Computed values

Calculations on a neutral S monovacancy in grumiplucite (HgBi2S4) in C2/m (S-rich chemical potentials) with r2SCAN+rVV10 yield a formation enthalpy of 1.43 eV.

With DFT (r2SCAN), we obtain for the Pd2ErGe (201) surface in Pnma a surface formation energy of 1.34 J/m^2.

With r2SCAN+U, we obtain for the CoBaO2 (01-12) surface in P3_121 (remark: with the H2O split) a ΔE_ads(H2O) at a metal/metalloid cation site of -2.20 eV.

Calculations on ZnPtTb2 in Fm-3m with DFT (r2SCAN) yield a formation energy of -0.86 eV/atom.

In experiments on Mg2Ge (Fm-3m), the band gap is 0.57 eV (0 K, indirect). With B3LYP, we obtain for antifluorite dimagnesium germanide a computed E_gap of 1.23 eV.

Calculations on Hg2CdSe3 in Cc with r2SCAN+rVV10 yield a volume per atom of 28.8 A^3/atom.

With DFT (r2SCAN), we obtain for the InB3O6 (011) surface in Ibam a surface formation energy of 0.38 J/m^2.

With DFT (r2SCAN), we obtain for the (11-20) surface of KGeSb in P63mc a surface formation energy of 0.49 J/m^2.

As measured, NiO (Fm-3m) has a volume of 9.12 Å³/atom (diffraction). Calculations on NiO (nickel monoxide) in Fm-3m with r2SCAN+rVV10 yield a volume per atom of 8.9 A^3/atom.

Calculations on Bi3InS6 in P21/m (no spin) with r2SCAN+rVV10 yield a shear modulus of elasticity of 15.7 GPa and a Young's modulus E of 41.8 GPa.

Calculations on the RhScO3 (012) surface in P2_1/c with DFT (r2SCAN) (remark: may be polar) yield a surface formation energy of 2.07 J/m^2.

In experiments on CoP3 (Im-3), the optical gap is 0.45 eV (at an unstated temperature). With r2SCANh, we obtain for cobalt triphosphide skutterudite a computed E_gap of 0.24 eV.

With DFT (r2SCAN), we obtain for ZnTi4N2 in Cmcm a bulk modulus B0 of 193 GPa.

With DFT (r2SCAN), we obtain for Hf2Sb3Te in Cm a formation energy of -0.57 eV/atom.

Calculations on H at an interstitial site in ordered Mg0.75Zn0.25O in Cm with the study of a defect in DD-RSH-CAM (with r2SCAN's lattice and size correction) yield an acceptor charge transition level (CTL) of the defect above EV in DD-RSH-CAM of 5.41 eV, a DD-RSH-CAM energy separation between the deepest defect level and the nearer of the VBM and CBM of 1.01 eV, a DD-RSH-CAM donor ionization energy of interstitial hydrogen (level below EC) of 1.01 eV and a DD-RSH-CAM defect formation energy of the +1 hydrogen interstitial at the valence band edge (relative to gaseous H2) of -2.89 eV.

Calculations on MgAg2SiS4 in Pc with r2SCAN+rVV10, harmonic yield a lowest Γ-point optical phonon frequency (r2SCAN, negative if imaginary) of 32 cm-1, a highest q = 0 phonon frequency from the analytic part of the r2SCAN dynamical matrix of 525 cm-1, a lowest r2SCAN vibrational frequency among modes that double the unit cell (negative for an imaginary mode) of 29 cm-1, a max. imag. phonon freq. (r2SCAN, listed as negative, 0 if none) of 0 cm-1, a highest r2SCAN phonon frequency of 545 cm-1 and a first moment of the normalized r2SCAN phonon density of states of 228 cm-1.